First-principles data

Crystal	Space group	Case	Functional	Remark	Result	expt.
CdBe₄SSe₄	Imm2, orthorhombic	-	DFT-r2SCAN	without LO-TO splitting	maximum zone-center phonon frequency (no LO-TO splitting) 556 cm⁻¹	-
tungsten(VI) dichloride dioxide	Pmc2₁, orthorhombic	(100) plane strained biaxially by -1%	DFT-HSE06	-	computed band gap 3.0 eV	unstrained WO2Cl2 (Cc): band gap = 2.8 eV (UV-vis diffuse reflectance)
pyrochlore calcium pyrotantalate	-	-4.5% [111] uniaxial strain, lateral dimensions fixed	DFT-r2SCAN	without LO-TO splitting	maximum zone-center phonon frequency (no LO-TO splitting) 985 cm⁻¹	-
AlSc₃N₄	Pm3̄m, cubic	(001) plane strained biaxially by +3%	PET-OMat-S (machine-learned potential)	-	strain energy per atom 23.06 meV/atom; mean biaxial stress (tension positive) 10.53 GPa	-
ZnPbMg₂Se₄	I4̄2m, tetragonal	-	DFT (LDA)	-	electron effective mass m* 0.53 m_0	-
Li₆PN	P3̄m1, trigonal	superlattice, 2/2 stacking	DFT-PBEsol	-	hole effective mass (harmonic mean over directions) 0.597 m_0	-
B₂Cl₃I₃	Pm, monoclinic	P = 4.5 GPa	rVV10	without LO-TO splitting	maximum zone-center phonon frequency (no LO-TO splitting) 871 cm⁻¹	-
Na2TaNbO6	Imm2	-	DFT-r2SCAN	-	computed min. direct gap 2.677 eV	-